When ZrMo$_3$Te$_8$ [Pm] is calculated with r2SCAN, the density of states within about 0.4 eV of the Fermi level is 0.477 states/eV per atom.

We ran PBE on cubic calcium titanate [Pm$\bar{3}$m] and found that its mean electron mass is 0.54 m_e.

We ran PBEsol on Li$_3$Ag$_3$PAs [P3m1] and found that its lattice constant a is 4.387 Å, its lattice constant c is 7.816 Å, its density is 5.740 g/cm³, its mean distance to the nearest neighbour is 2.567 Å, its shortest distance from Li to its first shell of neighbours is 2.556 Å and its longest distance from Li to its first shell of neighbours is 2.979 Å.

We ran MACE-MPA-0 (machine-learned potential) on cadmium phosphide [Pn$\bar{3}$m] and found that its volume is 25 Å³/atom. Measurements on Cd3P2 (Pn-3m) find a volume of 22.25 Å³/atom (diffraction).